compound & symmetry & theory & result & measured \\
\hline
NaOCN & Ima2 & DFT (PBE) & total magnetic moment per atom 0.00 μB/atom & - \\
CsTlF3 & Fm-3m & DFT (PBE) & formation energy per atom -2.24 eV atom⁻¹ & - \\
CsTl3Cl4 (cesium thallium chloride) & #123 & HSE06 hybrid DFT & calculated E_g^dir 3.46 eV & - \\
Mn2F5 & C2/c & r²SCAN+U & total magnetic moment per atom 0.00 μB/atom & - \\
Tl3PS3 & #160 & r²SCAN+rVV10 & formation energy per atom -0.42 eV atom⁻¹ & - \\
Li2MnN2 & Ibam & r²SCAN+rVV10 & maximum atomic magnetic moment μ_max 1.53 μB; saturation magnetic polarisation J_s 0.00 T & - \\
Na4SrSI4 & #84 & diffusion Monte Carlo on cohesion (with LDA's fixed nodes) & cohesive energy E_coh from diffusion quantum Monte Carlo 2.95 eV atom⁻¹ & - \\
NaBiO2 (sodium bismuth oxide) & #6 & HSE06+D3 & total magnetic moment per atom 0.00 μB/atom & - \\
La9Mg5Al2 intermetallic & #123 & r2SCAN meta-GGA & density ρ 4.73 g/cm3; cohesive energy 3.35 eV atom⁻¹; N(E_F) 0.74 per eV per atom & - \\
HgCdO2 & C2/m & r2SCAN meta-GGA & density ρ 8.84 g/cm3; energy relative to competing phases -17 meV/atom; cohesive energy 2.66 eV atom⁻¹ & - \\
MnO(OH) & #15 & r²SCAN+U & density ρ 3.67 g/cm3 & MnO(OH) (manganite, P21/c): density = 4.33 g/cm³ (single crystal) \\
Be(HCO3)(OH) & #9 & HSE06 hybrid DFT & volume per atom 9.5 A^3/atom & - \\
PdTeI & #131 & r²SCAN+rVV10 & volume per atom 29.3 A^3/atom & - \\
MgAgSb (magnesium silver antimonide) & #129 & r2SCAN meta-GGA & density ρ 6.28 g/cm3; energy relative to competing phases 117 meV/atom; cohesive energy 2.55 eV atom⁻¹; N(E_F) 0.29 per eV per atom & - \\
Y2Si2O7 & P21/m & r2SCAN meta-GGA & volume per atom 12.8 A^3/atom & volume = 12.79 Å³/atom (diffraction) \\
Ti5Nb intermetallic & #189 & r2SCAN meta-GGA & formation energy per atom 0.07 eV atom⁻¹ & - \\
double perovskite Sr2CuIrO6 & - & r2SCAN meta-GGA & density ρ 7.14 g/cm3 & - \\
Li3MnSb2 & P-4m2 & r2SCAN meta-GGA & total magnetic moment per atom 0.67 μB/atom & - \\
AgCoS2 (silver cobalt sulfide) & #194 & r²SCAN+rVV10 & formation energy per atom -0.41 eV atom⁻¹ & - \\
half-Heusler LuPdSb & #216 & HSE06 hybrid DFT & calculated E_g^dir 1.17 eV; calculated E_gap with SO coupling 0.30 eV & - \\
ScHfNi intermetallic & #69 & DFT (PBE) & formation energy per atom -0.29 eV atom⁻¹ & - \\
NaH2PO4 & #43 & r²SCAN+rVV10 & total magnetic moment per atom 0.00 μB/atom & - \\
TiVH4 (titanium vanadium hydride) & #123 & r2SCAN meta-GGA & formation energy per atom -0.41 eV atom⁻¹ & - \\
ZrOTe & #166 & r²SCAN+rVV10 & total magnetic moment per atom 0.00 μB/atom & - \\